## KCdSb (P4/nmm), -3% equibiaxial strain in (001)
DFT-PBEsol results
remark: without LO-TO splitting
highest phonon wavenumber at q = 0 (without LO–TO splitting): 154 cm^-1

## WMoS4, two-dimensional crystal, +1.5% equibiaxial in-plane strain
Stillinger-Weber (force field) results
remark: without LO-TO splitting
highest phonon wavenumber at q = 0 (without LO–TO splitting): 498 cm^-1

## ZrSe2 (zirconium diselenide) (P21/c)
DFT-PBEsol results
remark: without LO-TO splitting
highest phonon wavenumber at q = 0 (without LO–TO splitting): 247 cm^-1

## PSe2F (Amm2)
PET-MAD-S 1.6 (machine-learned potential) results
remark: without LO-TO splitting
highest phonon wavenumber at q = 0 (without LO–TO splitting): 825 cm^-1

## PbTaO3 (Pm-3m), pressure: 20 GPa
CHGNet 0.3.0 (machine-learned potential) results
remark: without LO-TO splitting
highest phonon wavenumber at q = 0 (without LO–TO splitting): 518 cm^-1

## wurtzite SiGe (P63mc), -1.2% biaxial strain in the (11-20) plane
PET-OMAD-S (machine-learned potential) results
remark: without LO-TO splitting
highest phonon wavenumber at q = 0 (without LO–TO splitting): 406 cm^-1
measured: Si0.5Ge0.5 (diamond-type random alloy, Fd-3m): highest zone-centre phonon = 490 cm⁻¹ (film, 300 K, Raman scattering)

## WS2 (tungsten disulfide) (P63/mmc), (0001)-plane biaxial strain: +3.6%, cell clamped out of plane
PET-OMat-S+D3(BJ) (machine-learned potential) results
remark: without LO-TO splitting
highest phonon wavenumber at q = 0 (without LO–TO splitting): 420 cm^-1
measured: WS2 (P63/mmc): highest zone-centre phonon = 438 cm⁻¹ (at 300 K, by infrared reflectance, on a pressed pellet)

## Al2NP (P3m1), -1% equibiaxial strain in (0001)
AM05 results
remark: without LO-TO splitting
highest phonon wavenumber at q = 0 (without LO–TO splitting): 642 cm^-1

## HfWTe8 (P422)
MACE-MPA-0 (machine-learned potential) results
remark: without LO-TO splitting
highest phonon wavenumber at q = 0 (without LO–TO splitting): 150 cm^-1

## PdCo3GeSi3 (Pm)
SevenNet-l3i5 (machine-learned potential) results
remark: doubtful: it relaxed to a cell whose proportions differ from the given one's by over 8%; without LO-TO splitting
highest phonon wavenumber at q = 0 (without LO–TO splitting): 405 cm^-1

## Ba2ZnN2 (I4/mmm), (100)-plane biaxial strain: -3%, cell clamped out of plane
MACE-MPA-0 (machine-learned potential) results
remark: without LO-TO splitting
highest phonon wavenumber at q = 0 (without LO–TO splitting): 694 cm^-1

## CsCl-type ZrRu, +2.4% equibiaxial strain in (001)
DFT-PBEsol results
remark: without LO-TO splitting
highest phonon wavenumber at q = 0 (without LO–TO splitting): 175 cm^-1

## MgCd3ZnTe5 (Cm)
SevenNet-l3i5 (machine-learned potential) results
remark: without LO-TO splitting
highest phonon wavenumber at q = 0 (without LO–TO splitting): 233 cm^-1

## In4Al2As3Sb3 (Cm)
PET-OMat-S (machine-learned potential) results
remark: without LO-TO splitting
highest phonon wavenumber at q = 0 (without LO–TO splitting): 311 cm^-1

## Mg2GeSiO6 (R3)
DFT-PBE results
remark: without LO-TO splitting
highest phonon wavenumber at q = 0 (without LO–TO splitting): 712 cm^-1

## TaTiN2 (P4/mmm), +2.4% equibiaxial strain in (001)
DFT (LDA) results
remark: without LO-TO splitting
highest phonon wavenumber at q = 0 (without LO–TO splitting): 575 cm^-1

## GaAlAsSb (P3m1)
DFT-PBE results
remark: without LO-TO splitting
highest phonon wavenumber at q = 0 (without LO–TO splitting): 343 cm^-1

## CuGaBiI (P63mc)
PET-OMAD-S (machine-learned potential) results
remark: without LO-TO splitting
highest phonon wavenumber at q = 0 (without LO–TO splitting): 221 cm^-1

## LaAuO2 (R-3m)
revPBE+D3(BJ)+U results
remark: without LO-TO splitting
highest phonon wavenumber at q = 0 (without LO–TO splitting): 622 cm^-1

## In2TeS (Ima2)
DFT-PBEsol results
remark: without LO-TO splitting
highest phonon wavenumber at q = 0 (without LO–TO splitting): 297 cm^-1

## LaRh3Si2 (P6/mmm)
DFT-PBEsol results
remark: without LO-TO splitting
highest phonon wavenumber at q = 0 (without LO–TO splitting): 404 cm^-1

## TaNbAs2 (Imm2), (001)-plane biaxial strain: +1%, cell clamped out of plane
PET-OMat-S (machine-learned potential) results
remark: without LO-TO splitting
highest phonon wavenumber at q = 0 (without LO–TO splitting): 260 cm^-1

## Ga6P4AsSb (Cm)
SevenNet-0 (machine-learned potential) results
remark: without LO-TO splitting
highest phonon wavenumber at q = 0 (without LO–TO splitting): 335 cm^-1

## 2H-CuGaO2 (P63/mmc)
DFT-PBEsol results
remark: without LO-TO splitting
highest phonon wavenumber at q = 0 (without LO–TO splitting): 749 cm^-1
measured: CuGaO2 (rhombohedral delafossite, R-3m): highest zone-centre phonon = 729 cm⁻¹ (Raman spectroscopy)

## WNb (Pm-3m), pressure: 16 GPa
DFT-r2SCAN results
remark: without LO-TO splitting
highest phonon wavenumber at q = 0 (without LO–TO splitting): 258 cm^-1

## MgCdSe2 (P3m1)
DFT (LDA) results
remark: without LO-TO splitting
highest phonon wavenumber at q = 0 (without LO–TO splitting): 279 cm^-1

## FeBr2 (iron(II) bromide), two-dimensional crystal
MACE-MPA-0 (machine-learned potential) results
remark: without LO-TO splitting
highest phonon wavenumber at q = 0 (without LO–TO splitting): 199 cm^-1

## In4Ga3P6As (Cm)
PET-OMat-S (machine-learned potential) results
remark: without LO-TO splitting
highest phonon wavenumber at q = 0 (without LO–TO splitting): 343 cm^-1

## IrO2 (iridium oxide) (P42/mnm), [110] axis strained uniaxially by -2%
PET-OMat-S (machine-learned potential) results
remark: without LO-TO splitting
highest phonon wavenumber at q = 0 (without LO–TO splitting): 762 cm^-1
measured: unstrained IrO2 (rutile, P42/mnm): highest zone-centre phonon = 752 cm⁻¹ (A1g, highest of Raman-active modes only, Raman scattering)

## Si2CGe (I-42d), -1% equibiaxial strain in (001)
PET-MAD-S 1.6+D3(BJ) (machine-learned potential) results
remark: without LO-TO splitting
highest phonon wavenumber at q = 0 (without LO–TO splitting): 687 cm^-1

## K2PdC2 (P-3m1), -1.2% uniaxial strain along [0001]
PET-MAD-S 1.6 (machine-learned potential) results
remark: without LO-TO splitting
highest phonon wavenumber at q = 0 (without LO–TO splitting): 1856 cm^-1
measured: unstrained K2PdC2 (P-3m1): highest zone-centre phonon = 1850 cm⁻¹ (powder, Raman)

## Ga2AlNAs2 (Imm2)
DFT-PBEsol results
remark: without LO-TO splitting
highest phonon wavenumber at q = 0 (without LO–TO splitting): 485 cm^-1